Co6Rh (space group C2/m) | GGA-PBEsol | density of states within about 0.2 eV of the Fermi level 1.274 states/eV per atom | spin polarisation near the Fermi level -51.35 % | largest spin moment on one atom 1.734 μB
CoPdCu (space group Imm2) | PBEsol+DMFT | largest lasting moment of a d shell in the paramagnet 1.722 μB | largest instantaneous moment of a d shell 1.895 μB
Heusler Ni2CuSn, -3% biaxial strain in the (111) plane | GGA-PBEsol | volume 12.4 Å³/atom; vs measured: unstrained Ni2CuSn (Fm-3m): volume 13.05 Å³/atom (diffraction)
NaIn3Sb2Te2 (space group P-4m2) | HSE06 | computed band gap 0.87 eV